{"compound": "CaBi2ZrO6", "space_group": "R3", "method": "MACE-MPA-0 (machine-learned potential)", "average volume per atom [Å^3/atom]": 15.7}
{"compound": "SrSc2In3", "space_group": "P4/mmm", "method": "r²SCAN", "average volume per atom [Å^3/atom]": 25.6}
{"compound": "BeCd3Se2Te2", "space_group": "Pmm2", "method": "r2SCAN+D3(BJ)", "average volume per atom [Å^3/atom]": 28.1}
{"compound": "Hf2TiPt9", "space_group": "P-3m1", "system": "-0.75% biaxial strain in the (0001) plane", "method": "GGA-PBEsol", "average volume per atom [Å^3/atom]": 15.4}
{"compound": "V2Au", "space_group": "P-1", "method": "SevenNet-l3i5 (machine-learned potential)", "average volume per atom [Å^3/atom]": 14.9}
{"compound": "Ba2Ag5YSe5S", "space_group": "Cm", "method": "BEEF-vdW", "average volume per atom [Å^3/atom]": 26.6}
{"compound": "RbIrS2", "space_group": "R-3m", "method": "r²SCAN", "average volume per atom [Å^3/atom]": 21.1}
{"compound": "Cs2AgBr", "space_group": "P4/mmm", "method": "GGA-PBEsol", "average volume per atom [Å^3/atom]": 39.6}
{"compound": "SrPb2Bi", "space_group": "P4/mmm", "system": "+1.6% biaxial strain in the (110) plane", "method": "vdW-DF-C09", "average volume per atom [Å^3/atom]": 31.6}
{"compound": "TaNiGe", "space_group": "P63mc", "method": "LDA", "average volume per atom [Å^3/atom]": 13.9}
{"compound": "Al3B2As5", "space_group": "R3m", "system": "+1.2% biaxial strain in the (10-10) plane", "method": "GGA-PBEsol", "average volume per atom [Å^3/atom]": 19.3}
{"compound": "C49-TiSi2", "system": "+1.5% uniaxial strain along [001]", "measured": "unstrained TiSi2 (Fddd): volume = 14.14 Å³/atom (diffraction)", "method": "HSE", "average volume per atom [Å^3/atom]": 14.1}
{"compound": "D022 MoNi3", "measured": "MoNi3 (Pmmn): volume = 11.90 Å³/atom (diffraction)", "method": "HSE", "average volume per atom [Å^3/atom]": 11.4}
{"compound": "ordered Mg0.5Hg0.5Se0.25S0.75", "space_group": "Pm", "method": "GGA-PBEsol", "average volume per atom [Å^3/atom]": 24.8}
{"compound": "Ta2TiMo3", "space_group": "P4/mmm", "method": "PET-OMat-S (machine-learned potential)", "average volume per atom [Å^3/atom]": 16.5}
{"compound": "CaZnSi", "space_group": "P63/mmc", "method": "MS-PBEl", "average volume per atom [Å^3/atom]": 21.5}